First-principles data

formula & space group & theory & remark & result & measured \\
\hline
KNd(SO4)2·H2O & P2_1/c & r2SCAN & 4f levels left out & linear pressure coefficient of E_g 136 meV/GPa; calculated bandgap volume deformation potential α_V -4.49 eV; calculated dE_g^dir/d ln V -4.51 eV; incompressibility K 33.0 GPa & - \\
CH2CoO3 & R-3 & r2SCAN+U+rVV10 & - & mean atoms-in-molecules (AIM) basin volume for Co 9.3 Å3; mean atoms-in-molecules (AIM) basin volume for H 4.6 Å3; mean atoms-in-molecules (AIM) basin volume for C 6.4 Å3; mean atoms-in-molecules (AIM) basin volume for O 14.8 Å3 & - \\
PrMgNi4H4 & Pmn21 & r2SCAN & - & per-atom electron population of the occupied Pr(5d) states 2.6; band center ε_5d − E_F of occupied Pr states -3.50 eV; per-atom electron population of the occupied Ni(3d) states 8.9; band center ε_3d − E_F of occupied Ni states -2.02 eV; per-atom electron population of the occupied H(1s) states 1.3; band center ε_1s − E_F of occupied H states -6.52 eV & - \\
Ir2TiIn & I4/mmm & r2SCAN & - & rigidity modulus 103 GPa; E-modulus 268 GPa; negative ratio of transverse to axial strain 0.30; density ρ 14.5 g/cm^3; incompressibility K 229 GPa; universal anisotropy index A^U 0.35 & - \\
C4H12B10O4 & P-1 & r2SCAN+rVV10 & - & energy separation ΔE to the next valence band 0.07 eV & - \\
MgZnGe & P4/nmm & r2SCAN & - & real part of the dielectric function at 633 nm 29; imaginary part of the dielectric function at 633 nm 10 & - \\
Ca4Ni4Ga & C2/m & r2SCAN & - & C46 -2.9 GPa & - \\
LiAg2Al & Fm-3m & r2SCAN & - & mean atomic volume 15.5 Å³/atom & volume = 15.74 Å³/atom (diffraction) \\
Y2InSi & P2_1/m & r2SCAN & - & volume-normalized absorption cross section of a small nanosphere in water (400–700 nm) 15 μm²/μm³; volume-normalized absorption cross section of a small nanosphere in water (700–1350 nm) 7.9 μm²/μm³ & - \\
Sr4PdIr2O9 & P1 & r2SCAN & - & density-of-states mass of conduction electrons 17 m_e; effective density of states at the conduction band edge at 300 K 1.7e+21 per cm³; gap to the next-higher conduction band 0.00 eV; m_h 12 m_e; m_h* (DOS) 8.4 m_e; N_v at 300 K 6.1e+20 per cm³ & - \\
Rb4N2Cl3 & C2/c & r2SCAN+rVV10 & - & N_v at 300 K 7.6e+20 per cm³; separation of the two highest valence bands in the VBM spin channel 0.00 eV & - \\
Sr2Au5Sb3 & Ibam & r2SCAN+rVV10 & - & closest Au–Sb contact distance 2.62 Å; closest Sr–Au contact distance 3.41 Å & - \\